monoclinic LiScSSe (Cc, no. 9)
functional: hybrid DFT (HSE06)
calculated energy gap: 3.30 eV

monoclinic Al₄S₄TeSe (Cm, no. 8), (100) plane strained biaxially by -1.5%
functional: HSE06+D3(BJ)
calculated energy gap: 1.23 eV

orthorhombic distrontium copper trioxide (Immm, no. 71), (010) plane strained biaxially by +2%
functional: hybrid DFT (HSE06)
calculated energy gap: 0.00 eV
experiment: unstrained Sr2CuO3 (single-chain cuprate, Immm): band gap 1.5 eV

Pt3Au5 (R-3m)
functional: DFT-PBEsol
calculated energy gap: 0.00 eV

rhombohedral Cd₄Zn₃S₅Te₂ (R3m, no. 160), under an applied pressure of 3 GPa
functional: hybrid DFT (HSE06)
calculated energy gap: 0.45 eV

rhombohedral Lu₂C₃N₆ (R-3c, no. 167), in the Sc₂C₃N₆ lattice
functional: r²SCAN+SOC
calculated energy gap: 4.13 eV

rhombohedral PbSc₂RuO₆ (R3, no. 146), (0001) biaxial strain, ε∥ = +2%, ε⊥ = 0
functional: DFT (LDA)
calculated energy gap: 0.00 eV

tetragonal Hf₄RuCo (I422, no. 97)
functional: DFT (r2SCAN)
calculated energy gap: 0.00 eV